| compound | space group | case | measured | theory | remark | result |
|---|---|---|---|---|---|---|
| D019 YMg$_{3}$ | - | - | - | mBEEF | - | density of states within about 0.2 eV of the Fermi level 0.726 states/eV per atom |
| CdZnGeS4 | I-4 | - | - | DFT-r2SCAN | without LO-TO splitting | top optical phonon 391 cm⁻¹ |
| SrHg$_{2}$Mg$_{2}$ | #139 | - | - | DFT-r2SCAN | - | density of states within about 0.2 eV of the Fermi level 0.523 states/eV per atom |
| LuCu2O4 | I41/a | - | - | DFT-r2SCAN | - | density 8.277 g/cm³; mean distance to the nearest neighbour 1.934 Å; lattice constant a 5.564 Å; lattice constant c 9.488 Å; mean distance from Lu to its 8 nearest neighbours 2.331 Å |
| SrSn$_{2}$S$_{3}$ | #139 | - | - | DFT-r2SCAN | - | volume 25.7 Å³ per atom |
| BaAu2As2 | P21/m | - | - | optB86b-vdW | - | density of states within about 0.2 eV of the Fermi level 0.383 states/eV per atom |
| MoP | P-6m2 | - | volume = 14.35 Å³/atom (diffraction) | DFT-r2SCAN | - | volume 14.4 Å³ per atom |
| ordered LaCr$_{2}$Si$_{0.5}$Ge$_{1.5}$C | #107 | - | - | MACE-MPA-0 (machine-learned potential) | - | highest zone-centre vibration of the computed cell 509.5 cm⁻¹ |
| MgScTa | #107 | on the lattice of MgScZr | - | LDA+SOC | - | density of states within about 0.2 eV of the Fermi level 0.959 states/eV per atom; mean Fermi velocity 2.682 10⁵ m/s |
| ordered Hg$_{0.25}$Mg$_{0.5}$Zn$_{0.25}$Se$_{0.25}$Te$_{0.75}$ | #38 | - | - | DFT-HSE06 | - | computed band gap 1.32 eV |
| VPdNi2Ge2 | P4mm | - | - | SCAN | doubtful: it includes the strain energy of another functional's geometry | energy of formation -0.35 eV per atom |
| Ti$_{2}$ZnGe$_{3}$ | #38 | +2% biaxial strain in the (100) plane | - | LDA (VWN) | - | density of states within about 0.2 eV of the Fermi level 0.521 states/eV per atom |
| CuSiO3 | Pmma | - | - | HSE06+D3(BJ) | not the ground state | lowest optical phonon at the zone centre (negative if imaginary) 48.17 cm⁻¹ |
| Sc4RuCo | I422 | - | - | r2SCAN+rVV10 | - | density of states within about 0.2 eV of the Fermi level 0.904 states/eV per atom |
| Zr$_{2}$Pt$_{2}$GaSb | #122 | +1.6% uniaxial strain along [110] | - | DFT-r2SCAN | - | mean transverse strain -0.463 % |
| HfCoCuSi2 | I-4m2 | on the lattice of HfRhCuSi2 | - | TM | - | density of states within about 0.2 eV of the Fermi level 0.661 states/eV per atom |
| CuIn$_{3}$As$_{2}$Se$_{2}$ | #115 | - | - | DFT (LDA) | - | energy of formation -0.30 eV per atom |
| Ti$_{2}$TaGe$_{6}$ | #21 | - | - | DFT-r2SCAN | - | resistivity at 300 K 19.0 μΩ cm |
| Zr$_{2}$PbGeS$_{6}$Se$_{2}$ | #8 | at 6 GPa | - | PET-OMat-S+D3(BJ) (machine-learned potential) | without LO-TO splitting | top optical phonon 505 cm⁻¹ |
| SrAs$_{3}$ | #12 | on the lattice of BaAs3 | - | PET-MAD-S 1.6 (machine-learned potential) | without LO-TO splitting | top optical phonon 230 cm⁻¹ |
| WC-type NbN | - | - | volume = 10.44 Å³/atom (diffraction) | DFT-r2SCAN | - | volume 10.9 Å³ per atom |
| Sc$_{2}$YAl$_{2}$N$_{5}$ | #160 | - | - | GW (G₀W₀@r2SCAN) | - | computed band gap 1.11 eV |
| HfPtNiGa | #216 | - | - | DFT-PBEsol | - | volume 15.0 Å³ per atom |
| ordered In$_{0.75}$Al$_{0.25}$P$_{0.5}$As$_{0.5}$ | #160 | - | - | DFT-PBEsol | - | lowest optical phonon at the zone centre (negative if imaginary) 37.90 cm⁻¹; mean lattice thermal conductivity at 300 K 18.14 W/(m K); lattice thermal conductivity across the c axis at 300 K 20.92 W/(m K); mean lattice thermal conductivity at 300 K with a single isotope of each element 18.17 W/(m K) |